Computed values

GGA-PBE run on ordered In0.8Ga0.2P (R3m, #160), (11-20) slab, 8.3 Å thick layer finished: ionisation energy = 5.28 eV
GGA-PBE run on CdF2, (111) film, about 10 Å thick, with H for the outermost F finished: ionisation energy = 5.60 eV
r2SCAN meta-GGA run on Sn2Pt2Se7S, sheet (remark: doubtful) finished: ionisation energy = 5.78 eV
r2SCAN meta-GGA run on O5TaV (P2_1/m, #11), (010) slab, 9.3 Å thick layer finished: ionisation energy = 6.65 eV
HSE06@PBE run on OZn, (10-10) slab, 5.7 Å thick layer finished: ionisation energy = 7.39 eV; vs experiment: ionisation energy = 7.82 eV ((10-10) face)
r²SCAN+rVV10 run on BrCdI (P3m1, #156), atomically thin sheet, 1 layer thick (remark: doubtful) finished: ionisation energy = 6.79 eV
GGA-PBE run on ordered PbZr0.5Ti0.5O3 (Amm2, #38), (010) slab, 8.0 Å thick layer finished: ionisation energy = 5.10 eV
rVV10 run on I2Te2Th (C2/m, #12), atomically thin sheet, 3-layer finished: ionisation energy = 5.48 eV
GGA-PBEsol run on delafossite YCuO2 (R-3m), (11-20) surface, 7.0 Å film finished: ionisation energy = 3.99 eV
PBE+D3(BJ) run on Ga3SeS2, sheet finished: ionisation energy = 5.94 eV
HSE06@PBE run on BN (Fmm2), sheet, 5 layers finished: ionisation energy = 6.67 eV
PBE+D3(BJ) run on As2In3P (P3m1, #156), (11-20) slab, 6.5 Å thick layer finished: ionisation energy = 4.94 eV